Computed values

## In2TeSe (C2/m, #12), isolated sheet, 2 layers
rev-vdW-DF2 results
electron affinity: 4.38 eV

## PbTiCl3I3 (P3, #143), isolated sheet, 2 layers
PBE results
remark: doubtful
electron affinity: 5.24 eV

## ZnSiN2 (zinc silicon nitride) (R3m, #160), (11-20) slab, 6.2 Å film
HSE06@PBE results
electron affinity: 3.90 eV

## MgPbSSe (R3m, #160), (11-20) slab, 8.1 Å film
PBE results
electron affinity: 3.25 eV

## LiGaAsI (R3m, #160), (11-20) slab, 12.4 Å film
HSE06@PBE results
electron affinity: 3.77 eV

## BiAsSeTe2, isolated sheet
PBEsol results
remark: doubtful
electron affinity: 4.78 eV

## In2TeS, isolated sheet
WC results
remark: doubtful
electron affinity: 4.13 eV

## SnSSe (P3m1), sheet, 3 layers
PBE+D3(BJ) results
remark: doubtful
electron affinity: 5.20 eV

## stishovite (silica), (100) slab, 6.3 Å film
PBEsol results
electron affinity: 4.05 eV
observed: SiO2 (amorphous): electron affinity = 0.9 eV (298 K)

## InSe (R3m), sheet, 3 layers
PBE+D3 results
electron affinity: 4.66 eV
observed: InSe (layered, R3m): electron affinity = 4.45 eV (few layers)

## SrCaSTe (R3m, #160), (11-20) slab, 11.0 Å film
PBEsol results
electron affinity: 2.66 eV

## BiSbI6 (P312), sheet, 2 layers
PBE+D3(BJ) results
electron affinity: 3.99 eV

## Na4ZrCO6 (C2), (100) surface, 9.3 Å film
PBE results
electron affinity: 1.50 eV

## rhombohedral Bi2Se3 (R-3m), sheet, 2 layers
optB88-vdW results
electron affinity: 5.31 eV

## Si2CGe (Pmn2_1, #31), (100) slab, 8.6 Å film
PBE results
electron affinity: 4.35 eV

## AlBN2 (R3m, #160), (11-20) slab, 14.2 Å film
HSE06 results
remark: doubtful: the cells may differ in a second way, such as a distortion that only some of them made, so their differences needn't come from the stated change
electron affinity: 2.06 eV